When Mg1 Ni2 Sc1 Y1 (space group I-4m2) is calculated with HSE06, the volume is 19.0 Å³ per atom. We ran PET-MAD-S 1.6 (machine-learned potential) on Ca2Pt3Si (space group R-3m) and found that its volume is 17.9 Å³ per atom. When Hf1 O4 Si1 (space group I4_1/amd) is calculated with r²SCAN, the volume is 10.8 Å³ per atom. As measured, it has a volume of 10.73 Å³/atom (diffraction). When BeMgZn2S4 (space group P-42m) (-0.5% biaxial strain in the (100) plane) is calculated with PET-OMat-S (machine-learned potential), the volume is 19.2 Å³ per atom. When Al2 Ga3 La1 (space group P-3m1) is calculated with PBEsol, the volume is 19.6 Å³ per atom. We ran r²SCAN on Ag2 Y1 Zn2 (space group I4/mmm) and found that its volume is 19.2 Å³ per atom. We ran PET-MAD-S 1.6 (machine-learned potential) on Nb5 Ni1 (space group Cmmm) (under 20 GPa pressure) and found that its volume is 15.0 Å³ per atom. In experiments on Nb5 Ni1 (Fd-3m) at ambient pressure, the volume is 16.44 Å³/atom (diffraction). We ran LDA+U on Hg1 Mg2 Se5 Zn2 (space group I-4m2) (under 2 GPa pressure) and found that its volume is 23.4 Å³ per atom. When Mo1 Pt4 (space group I4/m) is calculated with HSE03, the volume is 15.0 Å³ per atom. When In1 Ru3 Zr2 (space group P4/mmm) is calculated with r²SCAN+rVV10, the volume is 16.9 Å³ per atom. When As1 Ga1 In1 Sb1 (space group P3m1) (+0.75% equibiaxial strain in (11-20)) is calculated with LDA, the volume is 28.1 Å³ per atom. We ran rVV10 on Ga2 In2 S1 Te3 (space group P3m1) (+3% equibiaxial strain in (0001)) and found that its volume is 33.2 Å³ per atom. We ran LDA on Ir1 Ru3 (space group P6_3/mmc) and found that its volume is 13.2 Å³ per atom. We ran HSE12s on As1 Nb4 P3 (space group C2) (-0.75% equibiaxial strain in (001)) and found that its volume is 15.8 Å³ per atom. We ran PBEsol on Ru1 Ti1 V1 W1 (space group F-43m) and found that its volume is 14.2 Å³ per atom. When Pd3 Sr1 Zn2 (space group P6/mmm) is calculated with HSE06, the volume is 18.7 Å³ per atom. When ZnHfO3 (space group R3c) is calculated with r²SCAN+rVV10, the volume is 11.4 Å³ per atom. When Al6 As1 Ga1 P6 (space group R3m) is calculated with HSE06, the volume is 20.8 Å³ per atom. We ran LDA on Co1 Sn2 (space group I4/mcm) (under uniaxial strain of +2.4% in the [100] direction) and found that its volume is 17.6 Å³ per atom. As measured, unstrained Co1 Sn2 (I4/mcm) has a volume of 18.42 Å³/atom (diffraction). When NaLiSe (space group P4/nmm) is calculated with r²SCAN, the volume is 19.9 Å³ per atom. When Sr2GaAl7 (space group P-4m2) is calculated with r²SCAN, the volume is 22.1 Å³ per atom. We ran r²SCAN on Pb1 Se2 Te2 Zn3 (space group R3m) and found that its volume is 28.9 Å³ per atom. When N1 Ti1 V1 (space group P4/nmm) is calculated with HISS, the volume is 10.7 Å³ per atom. When As1 P5 (space group Cm) is calculated with optB88-vdW, the volume is 21.0 Å³ per atom. When Hf2 Se4 Sn1 Te2 (space group P3m1) is calculated with rVV10, the volume is 28.4 Å³ per atom. When TiW2MoS2Se6 (space group Pmm2) is calculated with GFN1-xTB (tight binding) (remark: doubtful: it relaxed to a cell whose proportions differ from the given one's by over 8%), the volume is 18.5 Å³ per atom. We ran MACE-MPA-0 (machine-learned potential) on C1 Ge4 Si3 (space group Pm) and found that its volume is 18.9 Å³ per atom. We ran rSCAN on CaScTaPt2 (space group I-4m2) and found that its volume is 21.6 Å³ per atom. When Ga2 La2 Se3 Te1 (space group Pm) is calculated with PET-OMat-S (machine-learned potential), the volume is 26.3 Å³ per atom. When Bi1 Cd1 K2 Sb1 Sr1 (space group I2_12_12_1) is calculated with PBEsol, the volume is 36.5 Å³ per atom. When P3 Y2 Zr1 (space group I4/mmm) (+1% equibiaxial strain in (001)) is calculated with N12, the volume is 20.1 Å³ per atom. We ran r²SCAN on NaBa2AgBr6 (space group R3) and found that its volume is 34.8 Å³ per atom.